Simulation summary

GGA-PBEsol predicts that EuIn2 [Imma, no. 74] (on the lattice of EuCd2) has an average DOS within approximately ±0.4 eV of the Fermi level of 1.778 states/eV per atom, a spin polarization near the Fermi level of 72.06 %, a Voigt–Reuss–Hill shear modulus of 36.46 GPa, an E_VRH of 90.44 GPa, a maximum local spin moment of 6.986 Bohr magnetons and a Poisson's ratio (Voigt–Reuss–Hill average) of 0.240.
rVV10 predicts that C6H12AgN2O8 [P-1, no. 2] (at 4 GPa) (remark: doubtful: the average over energy may be far from the value at the Fermi level itself, and can even change the other way) has an average DOS within approximately ±0.4 eV of the Fermi level of 0.098 states/eV per atom.
v2-sregTM gives Ge2Ni [Cmce, no. 64] (+2% biaxial strain in the (010) plane) an average DOS within approximately ±0.4 eV of the Fermi level of 0.384 states/eV per atom.
BEEF-vdW gives MoS8Sn2Zr [C2/m, no. 12] an average DOS within approximately ±0.4 eV of the Fermi level of 0.458 states/eV per atom.
HSEsol predicts that AgAu7CuSn2 [Cm, no. 8] (-0.75% uniaxial strain along [100]) has an average DOS within approximately ±0.4 eV of the Fermi level of 0.270 states/eV per atom.
HSE gives AgSbH6 [P4/mmm] (P4/mmm order with 33% unlike pairs) an average DOS within approximately ±0.4 eV of the Fermi level of 0.117 states/eV per atom.
rev-vdW-DF2 gives Cr3MnSe8 [R-3m] an average DOS within approximately ±0.4 eV of the Fermi level of 0.562 states/eV per atom, a spin polarization near the Fermi level of 63.42 % and a maximum local spin moment of 2.947 Bohr magnetons.
DFT-LDA predicts that Li7Nb12O24 [P-1, no. 2] has an average DOS within approximately ±0.4 eV of the Fermi level of 0.412 states/eV per atom.
r²SCAN gives Ca3In16Mg [Pm, no. 6] an average DOS within approximately ±0.4 eV of the Fermi level of 0.413 states/eV per atom.
OFR2 gives FeSiY [Pnma, no. 62] an average DOS within approximately ±0.4 eV of the Fermi level of 1.050 states/eV per atom.
HSE12 gives NbMn2Ga [Fm-3m] (spins ferromagnetic) an average DOS within approximately ±0.4 eV of the Fermi level of 0.281 states/eV per atom, a spin polarization near the Fermi level of -31.50 % and a maximum local spin moment of 4.128 Bohr magnetons.
OFR2 predicts that Sc6SnTe4S [C2/m] (on the lattice of Sc6GeTe4S) has an average DOS within approximately ±0.4 eV of the Fermi level of 0.523 states/eV per atom.
HSE predicts that CoRuAg14 [Cmmm] has an average DOS within approximately ±0.4 eV of the Fermi level of 0.250 states/eV per atom, a spin polarization near the Fermi level of -1.85 % and a maximum local spin moment of 2.009 Bohr magnetons.
MVS gives Mn4TaTi [P-3m1, no. 164] (remark: doubtful) an average DOS within approximately ±0.4 eV of the Fermi level of 0.762 states/eV per atom, a spin polarization near the Fermi level of 41.25 % and a maximum local spin moment of 1.684 Bohr magnetons.
GGA-PBEsol predicts that Ge4HfPt4Zr2 [Immm, no. 71] (at 2 GPa) (remark: doubtful: the average over energy may be far from the value at the Fermi level itself, and can even change the other way) has an average DOS within approximately ±0.4 eV of the Fermi level of 0.350 states/eV per atom.
DFT-LDA predicts that Al7Cu4Ir [Cmm2, no. 35] (at 16 GPa) has an average DOS within approximately ±0.4 eV of the Fermi level of 0.290 states/eV per atom.
r2SCAN+rVV10 predicts that GeSeTe [P-3m1, no. 164] has an average DOS within approximately ±0.4 eV of the Fermi level of 0.476 states/eV per atom.
HSE gives Pb3SnTe6Zn2 [P3m1, no. 156] an average DOS within approximately ±0.4 eV of the Fermi level of 0.108 states/eV per atom.
mBEEF predicts that Cu2O5Sr2 [Pbam, no. 55] (-1% uniaxial strain along [001]) has an average DOS within approximately ±0.4 eV of the Fermi level of 0.402 states/eV per atom.
r²SCAN predicts that BiInSn [Pnma, no. 62] (+1.5% biaxial strain in the (010) plane) has an average DOS within approximately ±0.4 eV of the Fermi level of 0.531 states/eV per atom.
optB86b-vdW gives Nb2Ni [Fmmm, no. 69] (Fmmm order) an average DOS within approximately ±0.4 eV of the Fermi level of 0.878 states/eV per atom.
HISS predicts that Ir10NbZr [C2/m, no. 12] has an average DOS within approximately ±0.4 eV of the Fermi level of 0.435 states/eV per atom.
r²SCAN gives AlB2-type B2Ta an average DOS within approximately ±0.4 eV of the Fermi level of 0.324 states/eV per atom, a Voigt–Reuss–Hill shear modulus of 202.8 GPa, an E_VRH of 501.2 GPa, an elastic stiffness constant C11 of 622.8 GPa, an elastic stiffness constant C12 of 149.7 GPa and an elastic stiffness constant C13 of 213.2 GPa. In experiments on it, the shear modulus is 228 GPa (powder) and the Young's modulus is 478 GPa (ceramic, 298 K, extrapolated to zero porosity).
rev-vdW-DF2 gives MoSe8Ta3 [Imm2, no. 44] (+1% uniaxial strain along [100]) an average DOS within approximately ±0.4 eV of the Fermi level of 0.616 states/eV per atom, an elastic strain energy of 0.840 meV/atom and a σ (uniaxial, tension positive) of 1.362 GPa.
r²SCAN gives InGa6Sb5As2 [R3m] (+3% biaxial strain in the (0001) plane) an average DOS within approximately ±0.4 eV of the Fermi level of 0.061 states/eV per atom, an elastic strain energy of 18.15 meV/atom and a mean biaxial stress (tension positive) of 3.361 GPa.
r²SCAN predicts that CuPd [Pnma, no. 62] (remark: doubtful) has an average DOS within approximately ±0.4 eV of the Fermi level of 0.639 states/eV per atom.
r2SCAN+SOC gives ordered Cd0.5Hg0.5Se [R-3m, no. 166] an average DOS within approximately ±0.4 eV of the Fermi level of 0.378 states/eV per atom.
GGA-PBEsol gives Hf4MnRu [Pmmn, no. 59] an average DOS within approximately ±0.4 eV of the Fermi level of 0.710 states/eV per atom.
GGA-PBEsol gives CoCuSe4Sn [Imma, no. 74] (on the lattice of CuCoSnS4) an average DOS within approximately ±0.4 eV of the Fermi level of 0.304 states/eV per atom, a Voigt–Reuss–Hill shear modulus of 30.10 GPa, an E_VRH of 85.15 GPa, a Poisson's ratio (Voigt–Reuss–Hill average) of 0.414, a speed of sound (longitudinal, polycrystalline) of 5.195 km s⁻¹ and a transverse sound velocity vt of the polycrystalline aggregate of 1.988 km s⁻¹.
DFT-LDA gives AgCu2La8 [C2/m, no. 12] (-0.8% biaxial strain in the (010) plane) an average DOS within approximately ±0.4 eV of the Fermi level of 1.175 states/eV per atom.
BLYP gives Ag5BiO5 [C2/m, no. 12] (+1.6% biaxial strain in the (001) plane, other dimensions held) an average DOS within approximately ±0.4 eV of the Fermi level of 0.393 states/eV per atom.
EV93 predicts that Ag9NiTa2 [P4/mmm, no. 123] (remark: doubtful: a missing or small moment may come from starting with too little spin, or none) has an average DOS within approximately ±0.4 eV of the Fermi level of 1.180 states/eV per atom and a maximum local spin moment of 0.003 Bohr magnetons.